Cr2NbMoN4 in P3m1, +1.5% equibiaxial strain in (0001) by PBEsol → volume 9 Å³ per atom
BaCaHf2O6 in P4/mmm, at p = 5 GPa by revPBE → volume 14 Å³ per atom
orthorhombic KCNS by r²SCAN → volume 21 Å³ per atom [experiment: volume = 20.93 Å³/atom (diffraction)]
W4Cr in R-3m by PET-OMat-S (machine-learned potential) → volume 15 Å³ per atom
Ge2N2O in Cc, +1% uniaxial strain along [010] by CHGNet 0.3.0 (machine-learned potential) → volume 14 Å³ per atom [experiment: unstrained Ge2N2O (Cmc21): volume = 13.68 Å³/atom (diffraction)]
Cd2Bi2S4IBr in Cm by PBEsol → volume 25 Å³ per atom
YTaO4 in Pmn21 by PBEsol (remark: doubtful) → volume 22 Å³ per atom [experiment: YTaO4 (P2/c): volume = 12.25 Å³/atom (diffraction)]
BaFe2HfO6 in R3, -1% biaxial strain in the (10-10) plane by PBE → volume 13 Å³ per atom
ZrNiSi2 in Pmn21, +0.8% biaxial strain in the (001) plane by PBE → volume 15 Å³ per atom
MnGe3S2Se2 in Imm2 by PBE → volume 21 Å³ per atom
Si2CGe in P3m1 by LDA → volume 15 Å³ per atom
C11b TaNi2 by r²SCAN → volume 13 Å³ per atom [experiment: volume = 13.23 Å³/atom (diffraction)]
LaYAl2O6 in P-3m1 by optB88-vdW → volume 13 Å³ per atom
PbCd3S4 in R3m by SevenNet-0 (machine-learned potential) → volume 28 Å³ per atom
GeSi7C8 in P3m1 by GFN1-xTB (tight binding) → volume 11 Å³ per atom
WHfSSe3 in P3m1 by PBE+D3(BJ) → volume 21 Å³ per atom
V8CN in P4/mmm, at p = 9 GPa by PBE → volume 12 Å³ per atom
ferroelectric lithium tantalate, uniaxially strained by -1.5% along [11-20] by PBE → volume 11 Å³ per atom [experiment: unstrained LiTaO3 (R3c): volume = 10.57 Å³/atom (293 K, diffraction)]
NaGaOS in P3m1 by PBEsol → volume 17 Å³ per atom
GaAlNAs in P3m1 by PBE → volume 17 Å³ per atom
Pb2ZrTiO6 (PZT 50/50) in P4mm by PBEsol → volume 14 Å³ per atom
CoAg2Al3 in P3m1 by EAM (force field) (remark: doubtful: it relaxed to a cell whose proportions differ from the given one's by over 8%) → volume 16 Å³ per atom
diamond cubic tin, at p = 0.5 GPa by GFN1-xTB (tight binding) → volume 34 Å³ per atom [experiment: Sn (Fd-3m) at ambient pressure: volume = 34.19 Å³/atom (diffraction)]
InGaPAs in P3m1 by PBE → volume 25 Å³ per atom
NbMo3Se8 in Imm2 by PBE+D3(BJ) → volume 20 Å³ per atom
Cs2HF in R-3m by LDA → volume 27 Å³ per atom
AuNiO2 in P63/mmc by PBEsol → volume 11 Å³ per atom
GeSi7 in P-4m2, -1% biaxial strain in the (001) plane by PET-MAD-S 1.6 (machine-learned potential) → volume 20 Å³ per atom
HgV2O4 in I41/a by PBE+U → volume 13 Å³ per atom
β-Fe2PO5, at p = 10 GPa by r²SCAN → volume 11 Å³ per atom [experiment: Fe2PO5 (I41/amd) at ambient pressure: volume = 11.13 Å³/atom (17 K, diffraction)]
Sc2BN3 in P-3m1 by SevenNet-l3i5 (machine-learned potential) → volume 9 Å³ per atom
NaScO2 in I41/amd, at p = 6 GPa by PBEsol → volume 11 Å³ per atom [experiment: NaScO2 (R-3m) at ambient pressure: volume = 11.77 Å³/atom (diffraction)]